Computed values

compound, symmetry, case, theory, vacuum work function [eV], experiment
HfN4Sc5, "C2/m, no. 12", (11-2) slab, PBEsol, 2.74, -
AlNY3, "Pm-3m, no. 221", (210) slab, r2SCAN, 3.17, -
AgLa2N, "Cmcm, no. 63", (130) slab, r2SCAN, 2.80, -
CoNi, "Pmma, no. 51", (100) slab, r2SCAN, 5.02, -
Fe3Sn7, "Im-3m, no. 229", (100) slab, r2SCAN, 4.38, -
Ge3NiPr, "Cmmm, no. 65", "(100) slab, treated as non-magnetic", r2SCAN, 4.05, -
AlCoV, "Cmcm, no. 63", (001) slab, r2SCAN, 4.64, -
HoIr, "Pm-3m, no. 221", (211) slab, r2SCAN, 3.29, -
AgCa2Pd, "P4/mmm, no. 123", (103) slab, r2SCAN, 2.91, -
Y3BiTe2, Immm, (010) surface, r2SCAN, 3.12, -
BaPd5, "P6/mmm, no. 191", (11-20) slab, r2SCAN, 3.81, -
Pt4Rh5, "I4/mmm, no. 139", (301) slab, r2SCAN, 5.33, -
ZrNbN2, P63/mmc, (10-13) surface, r2SCAN, 2.96, -
Zr3Si, P42/n, (120) surface, r2SCAN+rVV10, 3.72, -
Sn3Zr5, "P63/mcm, no. 193", (10-12) slab, r2SCAN+rVV10, 4.09, -
hcp titanium, -, (10-11) slab, r2SCAN+rVV10, 4.09, Ti (P63/mmc): work function 4.33 eV
Cu2Ga3La, "P6/mmm, no. 191", (11-20) slab, r2SCAN, 4.12, -
Hf2PSiTe2, "P-4m2, no. 115", (001) slab, r2SCAN+rVV10, 4.52, -
Bi2Ni3Se2, "R-3m, no. 166", "(0001) slab, treated as non-magnetic", r2SCAN+rVV10, 4.36, -
BCaNi4, "P6/mmm, no. 191", "(11-20) slab, treated as non-magnetic", r2SCAN, 3.87, -
CNSc4, "P2/m, no. 10", (100) slab, r2SCAN, 3.76, -
AlW2, "P42/mnm, no. 136", (001) slab, r2SCAN, 4.19, -
Ga5Ti2Zr, "I4/mmm, no. 139", (114) slab, r2SCAN+rVV10, 4.42, -
Hf4NbN5, R-3m, (01-18) surface, r2SCAN, 3.41, -
FeGaMn, "P63/mmc, no. 194", (10-11) slab, r2SCAN, 4.15, -
La3Tl, Pm-3m, (111) surface, r2SCAN, 3.12, -
Pd7Au5, C2/m, (11-4) surface, r2SCAN, 5.31, -
Al3CTa5, "P63/mcm, no. 193", (11-22) slab, r2SCAN, 4.24, -
Mo4N3, C2/m, (001) surface, r2SCAN, 4.20, -
Ti3Ge2, P4/mbm, (211) surface, PBEsol, 4.13, -
Ac3P2S, "Immm, no. 71", (010) slab, PBEsol, 2.60, -
GeNbNi, "Pnma, no. 62", "(112) slab, treated as non-magnetic", r2SCAN, 4.65, -